Simulation summary

Task: estimate the CHGNet 0.3.0 (machine-learned potential) result for lead metavanadate (space group P-31m).
Answer: bulk elastic modulus 108 GPa
When PbV2O6 (Pnma) is measured, the bulk modulus is 86.1 GPa (synchrotron powder X-ray diffraction under pressure in neon).